Simulation summary

With MACE-MPA-0 (machine-learned potential), we obtain for V2Pt3 [I4/mmm] (remark: without LO-TO splitting) a highest zone-center phonon of 266 cm⁻¹. Calculations on a Nb dopant on a Sc site (16-fold site) in Sc₃Pt₇Si₄ [P1̄] (1 out of 6) with r2SCAN meta-GGA yield a substitution energy of 2.13 eV. With HSE12s, we obtain for the (001) surface of Sr7Ca3 [P-1] (10.2 Å film) (remark: doubtful: it includes the strain energy of another functional's geometry) a surface energy of 0.44 J/m². Calculations on a neutral Ag vacancy in CsAgCl2 [P4/nmm] (32-atom cell) with r2SCAN meta-GGA (remark: doubtful: the moment doesn't fit the electron count, so bands are partly filled on this k-mesh) yield a net spin moment of the cell of 0.501 μB and a largest spin moment on one atom of 0.067 μB. With GGA-PBEsol, we obtain for the (110) surface of AgCu2 [I4/mmm] (3.8 Å film) (remark: doubtful) a work function of 4.68 eV. Calculations on a Pd dopant on a Cd site in CdAs₂ [I4₁22] (1 out of 16) with GGA-PBEsol yield a substitution energy of 0.73 eV. Calculations on Ti₅In₂Sb [I4/mmm] with r2SCAN+SOC yield a computed band gap of 0.00 eV. Calculations on CdZnGe₂As₄ [I4̄] with HSE06 hybrid DFT yield a computed band gap of 0.71 eV. With r2SCAN meta-GGA, we obtain for a neutral missing Ge atom (site 4 of 7) in Ge₇Si₄C [Cm] (simulation box of 36 atoms) a density of states within about 0.4 eV of the Fermi level of 0.143 states/eV per atom. With r2SCAN meta-GGA, we obtain for a P dopant on an O site (site 2 of 2) in K₃YB₂O₆ [Pnnm] (1 out of 24) a substitution energy of 6.32 eV. With r2SCAN+SOC, we obtain for a Li dopant on an Ag site (4-fold site) in LaAg₂Al₂ [Cmme] (1 out of 12) a density of states within about 0.4 eV of the Fermi level of 0.561 states/eV per atom. With r2SCAN meta-GGA, we obtain for a 2D sheet of TaSn₂Se₆ [C2/m] (layer count 1) a density of states within about 0.2 eV of the Fermi level of 0.176 states/eV per atom. With GGA-PBEsol, we obtain for MgBeHg₄S₆ [Cm] a transverse speed of sound in a polycrystal of 1.786 km/s, an elastic Debye temperature of 212.0 K and a hole mass (harmonic mean over directions) of 0.322 m_e. Calculations on the MnFe₂CoNi₂ (110) surface [P4/mmm] (slab thickness = 3.4 Å) with r2SCAN meta-GGA yield a magnetic moment of 2.22 μB per atom. With HSE06 hybrid DFT, we obtain for P substituting for Sb in Y3Cu3Sb4 [I-43d] (1 in 16) a substitution energy of 0.12 eV. Calculations on a Lu dopant on a Ca site in CaSnO₃ [R3̄] (x_Lu = 25%) with HSE06 hybrid DFT yield a computed widest gap near the Fermi level of 3.668 eV and a computed gap between filled and empty levels of 0.000 eV. When undoped CaSnO3 (R-3) is measured, the band gap is 4.4 eV (powder, optical absorption). With HSE06 hybrid DFT, we obtain for a neutral missing Al atom (4-fold site) in SrAl₃Si [I4mm] (45-atom supercell, referenced to the pure elements) (remark: doubtful: it includes the strain energy of another functional's geometry) a formation energy of 0.54 eV. With r2SCAN meta-GGA, we obtain for the LuPb₂ (101) surface [I4/mmm] (slab thickness = 14.5 Å) a mean distance to the nearest neighbour of 3.189 Å, a distance between the film's outermost nuclei of 13.43 Å and a shortest distance between two atoms of 3.096 Å. Calculations on the (110) surface of Zr5NiZn4 [P4/mmm] (9.2 Å film) with SevenNet-0 (machine-learned potential) yield a surface energy of 1.44 J/m². With r2SCAN meta-GGA, we obtain for a Zn dopant on an In site (6-fold site) in Ni₃AgIn₂ [P6̄m2] (1 out of 12) a lattice constant a of 5.110 Å, a lattice constant c of 4.355 Å, a mean distance from the doped site to its 6 nearest neighbours of 2.494 Å and a change in volume per atom of -1.010 %. Calculations on a 2D sheet of Co₃NiO₈ [R3̄m] (N = 2 layers) with rVV10 yield a magnetic moment of 0.25 μB per atom. With GGA-PBEsol, we obtain for a neutral missing Zr atom in Zr₂Ir₂CoNiAl₂ [P4̄m2] (32-atom supercell, referenced to the pure elements) a formation energy of 3.20 eV. With WC, we obtain for the SrCuAs (112̄0) surface [P6₃/mmc] (slab thickness = 4.2 Å) (remark: doubtful: it includes the strain energy of another functional's geometry) a surface energy of 1.05 J/m². Calculations on SrCaZr₂N₄ [Imma] with HSE06 hybrid DFT yield a volume of 13.8 Å³ per atom. With PET-OMat-S (machine-learned potential), we obtain for SrAg₂Zn [R3̄m] a lowest optical phonon at the zone centre (negative if imaginary) of 37.52 cm⁻¹. Calculations on ScTiO [P4/nmm] with DFT-LDA yield a computed band gap of 0.00 eV. Calculations on the Sc₃Ir₂Co (101̄0) surface [P3̄m1] (slab thickness = 11.6 Å) with r2SCAN meta-GGA yield a magnetic moment of 0.21 μB per atom. Calculations on the Nb₂WMo₆ (100) surface [C2/m] (slab thickness = 12.1 Å) with WC yield a work function of 3.65 eV. Calculations on ordered WS₁.₄Se₀.₆ [Cm] with DFT-LDA yield a computed widest gap near the Fermi level of 0.959 eV and a computed gap between filled and empty levels of 0.959 eV. In experiments on WS1.4Se0.6 (alloy, P63/mmc), the optical gap is 1.81 eV (1 layer, micro-photoluminescence peak). Calculations on a Fe dopant on a Mg site (site 2 of 2) in Mg₃V₂O₈ [Cmce] (1 out of 6) with GGA-PBEsol yield a net spin moment of the cell of 4 μB and a largest spin moment on one atom of 3.343 μB. Calculations on SrAgO₂ [C2/m] with HSE06 hybrid DFT yield a volume of 15.5 Å³ per atom. With HSE06 hybrid DFT, we obtain for the ZrPd₅Ag₂ (100) surface [I4/mmm] (slab thickness = 6.0 Å) a density of states within about 0.2 eV of the Fermi level of 0.326 states/eV per atom.